Calculated properties

In experiments on PdF3 (R-3), the formation enthalpy is -482 kJ/mol. At the HSE06 hybrid DFT level, palladium(II,IV) fluoride in R-3 shows a formation energy from the elements of -1.37 eV/atom.
At the r2SCAN meta-GGA level, KNaCuAu3 in R3m shows a calculated band gap of 0.00 eV.
According to r²SCAN+U, sodium iron trifluoride in Cmcm has a magnetic moment of 0.00 Bohr magnetons per atom.
At the DFT (PBE) level, La2ZnSb4 in P-4m2 shows a calculated density of 6.80 g/cm³, an energy above the convex hull of competing phases of -44 meV atom⁻¹, an atomisation energy per atom of 3.71 eV/atom and a DOS(EF) of 0.39 per eV per atom.
At the r2SCAN meta-GGA level, ThCo2B6 in Immm shows a calculated density of 8.34 g/cm³, an energy above the convex hull of competing phases of 93 meV atom⁻¹, an atomisation energy per atom of 6.28 eV/atom and a DOS(EF) of 0.35 per eV per atom.
At the HSE06 hybrid DFT level, cristobalite-type boron arsenate shows a magnetic moment of 0.00 Bohr magnetons per atom.
As measured, CaPdF4 (KBrF4 type, I4/mcm) has a density of 4.59 g/cm³ (pycnometry). According to r²SCAN+rVV10, CaPdF4 in I4/mcm (NSP calculation) has a calculated density of 4.66 g/cm³ and an atomisation energy per atom of 4.55 eV/atom.
According to DFT (PBE), La2ZrO5 in P21/m has a magnetic moment of 0.00 Bohr magnetons per atom.
At the r²SCAN+rVV10 level, BaHgF4 in I41/amd shows a magnetic moment of 0.00 Bohr magnetons per atom.
At the r²SCAN+U level, Y4CuFe2O12 in P-1 shows a magnetic moment of 0.00 Bohr magnetons per atom.
According to r²SCAN+U, KNi2F7 in Imma has a volume of 13.4 Å^3/atom.
When LaZn2 (Imma) is measured, the volume is 23.00 Å³/atom (diffraction). At the r2SCAN meta-GGA level, LaZn2 in Imma shows a volume of 22.1 Å^3/atom.